Simulation summary

SrNiSn3 in I4mm by HSE06 -> calculated Eg 0.0 eV; vs experimental value: band gap 0 eV (a metal, no gap)
In2GaTe2Se in P-3m1, +3% biaxial strain parallel to (11-20) by HSEsol -> calculated Eg 0.0 eV
NiRhAl2 in Fm-3m by r2SCAN -> density 7.094 g/cm³, ⟨dNN⟩ 2.540 angstrom, a 5.866 angstrom, mean Rh-site bond distance (CN = 8) 2.540 angstrom
ZrPd6Sb in P4/mmm by PET-OMAD-S (machine-learned potential) -> polycrystalline shear modulus in the Voigt-Reuss-Hill approximation 66.31 GPa, Hill-averaged Young's modulus 174.8 GPa, elastic stiffness constant C11 262.6 GPa, elastic stiffness constant C12 94.91 GPa, elastic stiffness constant C13 122.5 GPa, elastic stiffness constant C33 239.2 GPa
Ti4CoPd in Cmmm by PBEsol -> ΔHf -0.4 eV/atom
CoN in F-43m, -3% [110] uniaxial strain by PBEsol -> mean atomic volume 9 Å3/atom
TiNb2RuN4 in P-3m1 by HSE06 -> near-Fermi-level density of states (DOS, window half-width ≈ 0.2 eV) 0.585 states/eV per atom
Hf2SSe3 in P-3m1 by rVV10 -> hole effective mass mh* harmonically averaged over directions 0.485 m_e, polycrystalline shear modulus in the Voigt-Reuss-Hill approximation 23.49 GPa, Hill-averaged Young's modulus 57.98 GPa, elastic stiffness constant C11 118.0 GPa, elastic stiffness constant C12 24.39 GPa
MgAl4 in I4/m by LDA -> mean atomic volume 17 Å3/atom
LaScCu2 in P4/mmm by HSE06 -> calculated Eg 0.0 eV
NaGdSe2 in R-3m, -2.4% biaxial strain parallel to (0001) by r2SCAN (remark: without LO-TO splitting) -> highest phonon wavenumber at q = 0 (without LO–TO splitting) 194 1/cm
Li3Ga in Fm-3m by MS2 -> near-Fermi-level density of states (DOS, window half-width ≈ 0.2 eV) 0.391 states/eV per atom, mean Fermi velocity ⟨vF⟩ 8.203 10⁵ m/s
KNaLiAs in R3m by r2SCAN (remark: doubtful) -> hole effective mass mh* harmonically averaged over directions 0.668 m_e
BaSrAsI in R3m by LDA -> ΔHf -1.6 eV/atom
TiCr2Mn in F-43m by LDA (remark: without LO-TO splitting) -> highest phonon wavenumber at q = 0 (without LO–TO splitting) 330 1/cm
Hf2MoSb in P4/mmm by PET-OMat-S (machine-learned potential) -> lowest zone-center optical phonon frequency (negative if imaginary) 87.39 1/cm
Ag5Cu in P-3m1 by EAM (force field) -> mean atomic volume 16 Å3/atom
CrPt5 in P4/mmm by r2SCAN -> a 2.771 angstrom, c-axis lattice parameter 11.73 angstrom, density 18.94 g/cm³, ⟨dNN⟩ 2.718 angstrom, average bond length from Cr to its 12 closest atoms 2.700 angstrom
GeBi2Te4 in R-3m, -1.5% [1-100] uniaxial strain by HSE06 -> calculated Eg 1.0 eV; vs experimental value: unstrained GeBi2Te4 (R-3m): band gap 0.2 eV (0 K)
ordered In0.6Ga0.4Bi in R3m, using the In3Ga2Sb5 cell parameters by r2SCAN (remark: without LO-TO splitting) -> highest phonon wavenumber at q = 0 (without LO–TO splitting) 201 1/cm
ordered Na0.8Cs0.2I in Immm by HSE06 -> density 3.580 g/cm³, ⟨dNN⟩ 3.242 angstrom, a 4.676 angstrom, b 7.091 angstrom, c-axis lattice parameter 24.04 angstrom, mean Cs-site bond distance (CN = 6) 3.666 angstrom
Li2PtO3 in C2/m by r2SCAN -> static dielectric constant κ 18
ZrNbAl in P63/mmc by SevenNet-l3i5 (machine-learned potential) -> mean atomic volume 19 Å3/atom
GeHf2C3 in P3m1 by r2SCAN -> density 8.797 g/cm³, ⟨dNN⟩ 2.084 angstrom, a 3.451 angstrom, c-axis lattice parameter 17.05 angstrom, mean Hf-site bond distance (CN = 4) 2.148 angstrom
Ta6Zn2GaAl3 in C2 by PBEsol -> near-Fermi-level density of states (DOS, window half-width ≈ 0.4 eV) 0.423 states/eV per atom, highest phonon frequency at q = 0 for the cell used in the calculation 378.1 1/cm, alloy formation enthalpy from the Amm2 parent compounds Ta2ZnAl and Ta2GaAl -10.04 meV/atom
ScHfZr2 in P4/mmm by PBEsol+SOC -> ΔHf 0.0 eV/atom
W2Co3Cu in R-3m by HSE06 (remark: doubtful: the cells may be in different spin or electronic states, so their differences needn't come from the stated change; without LO-TO splitting) -> highest phonon wavenumber at q = 0 (without LO–TO splitting) 414 1/cm
LiZn2InO4 in I-42m by AM05 -> calculated Eg 1.1 eV
Mg2PbS3 in P-3m1 by r2SCAN -> ΔHf -1.3 eV/atom
BaAl2O4 in P6322 by MACE-MPA-0 (machine-learned potential) -> ΔHf -3.2 eV/atom; vs experimental value: BaAl2O4 (P63): formation enthalpy -2324 kJ/mol (298 K, Kubaschewski's thermochemical tables)
Au3Zn in P4/mmm by r2SCAN -> density 16.43 g/cm³, ⟨dNN⟩ 2.769 angstrom, a 2.949 angstrom, c-axis lattice parameter 7.625 angstrom, mean Au-site bond distance (CN = 12) 2.895 angstrom
MgMo2O4 in Fd-3m, 9 GPa by PET-OMAD-S (machine-learned potential) (remark: without LO-TO splitting) -> highest phonon wavenumber at q = 0 (without LO–TO splitting) 787 1/cm